First-principles data

Cd5HgTe6 (space group P3m1) was studied in GGA-PBEsol, where its volume equals 34.2 Å³/atom.
Within HSE06@PBE, In4AlP5 (space group Imm2) (at 4 GPa) is found to have a calculated band gap of 1.89 eV. When Al0.2In0.8P (P63mc) is measured, the band gap is 1.8 eV (nanostructure, 300 K, broad cathodoluminescence peak assigned to the shell).
Pb3ZnS4 (space group R-3m) (at 4 GPa) was studied in PET-OMat-S (machine-learned potential), where its volume equals 22.7 Å³/atom.
CrNiSe2 (space group P-3m1) (at 2.5 GPa) was studied in GGA-PBEsol, where its lattice constant a equals 3.564 Å, its lattice constant c equals 5.514 Å, its density equals 7.354 g/cm³ and its mean distance to the nearest neighbour equals 2.467 Å.
Within GGA-PBEsol, YPtGa3 (space group I-4m2) is found to have an energy of formation of -0.74 eV/atom.
GeSc2Se2Te2 (space group Imm2) was studied in LDA (remark: doubtful), where its longest distance from Te to its first shell of neighbours equals 2.924 Å.
Within GGA-PBEsol, Sn3GeSi2N8 (space group Pm) (biaxially strained by -2.4% in the (001) plane) is found to have an energy relative to the unstrained cell of 9.657 meV/atom and a mean in-plane stress, positive in tension of -4.860 GPa.
Fe2AuGa (space group P4/mmm) (cell parameters taken from Re2AuGa) was studied in revPBE, where its net moment equals 1.29 μB/atom.
Within GGA-PBEsol, WCr2B3 (space group Amm2) (biaxially strained by +2% in the (001) plane) is found to have a lattice constant a of 9.050 Å, a lattice constant b of 3.068 Å, a lattice constant c of 7.927 Å, a density of 9.665 g/cm³, a mean distance to the nearest neighbour of 2.013 Å and a shortest distance from B to its first shell of neighbours of 1.767 Å.
Within GGA-PBEsol, GaInPSb (space group R3m) (under uniaxial strain of +1.6% in the [0001] direction, other dimensions fixed) is found to have a calculated band gap of 0.00 eV.
Within SCAN, HfCoPtSi2 (space group Cmme) (remark: doubtful: it includes the strain energy of another functional's geometry) is found to have an energy of formation of -0.84 eV/atom.
HfZn (space group Pm-3m) was studied in PET-OMat-S (machine-learned potential) (remark: without LO-TO splitting), where its top optical phonon equals 159 cm-1.
Within GGA-PBEsol, Lu4ScGaAl2O12 (space group R3) (+1.2% [1-100] uniaxial strain) is found to have a mean transverse strain of -0.404 %.
HfO2 (space group Pca21) ((001)-plane biaxial strain: +2%, cell clamped out of plane) was studied in GGA-PBE (remark: doubtful), where its energy relative to the unstrained cell equals 11.68 meV/atom.
YNbO4 (space group Imm2) was studied in revPBE (remark: doubtful: it includes the strain energy of another functional's geometry), where its energy of formation equals -2.98 eV/atom.
Within r²SCAN, Zn4SnSiO8 (space group F-43m) is found to have a lattice constant a of 8.426 Å, a density of 5.955 g/cm³ and a mean distance to the nearest neighbour of 1.880 Å.